[DFT-r2SCAN] Ga3Al3P2As4 in Pmm2, Si substituting for As (next to 1 Al and 3 Ga), 25% Si: calculated widest gap in the density of states around E_F = 0.466 eV, calculated E_gap (HOMO-LUMO) = 0.000 eV
[DFT-HSE06] Ni2Sn3 in P6_3/mmc, No. 194, (0001) slab, 12.4 Å film (remark: doubtful): WF = 3.92 eV
[EAM (force field)] MoTa5W4 in P4/mmm, No. 123, (101) slab, 12.6 Å film: surface energy per unit area = 2.66 J/m²
[DFT-r2SCAN] MgO in Ibam, As substituting for O (site 2 of 3), 1 in 24: unit-cell parameter a = 6.202 Å, b-axis lattice constant = 21.61 Å, unit-cell parameter c = 4.256 Å, mean dopant–neighbour distance over the 5 closest atoms = 2.388 Å, ΔV_atom/V_atom = 5.184 %
[DFT-r2SCAN] AlIr2SbTa2 in I-42d, No. 122, (110) slab, 8.6 Å film: average nearest-neighbor distance = 2.553 Å, slab thickness between the outermost nuclei = 7.049 Å, minimum interatomic distance = 2.488 Å
[BLYP] GaGeIr2La in P4/nmm, No. 129, neutral Ga_i center, 30-atom cell: average DOS within approximately ±0.4 eV of the Fermi level = 0.469 states/eV per atom
[SevenNet-0 (machine-learned potential)] AlNi4ZnZr2 in P-3m1, No. 164, (10-10) slab, 10.5 Å film: surface energy per unit area = 2.08 J/m²
[DFT-HSE06] β-Ga2Se3 in Cc: unit-cell parameter a = 6.735 Å, b-axis lattice constant = 11.85 Å, unit-cell parameter c = 6.698 Å, volumetric mass density = 4.933 g/cc, average nearest-neighbor distance = 2.385 Å, β (conventional cell) = 108.6 °; vs measured: a = 6.66 Å (diffraction structure determination, on the paper's own axes)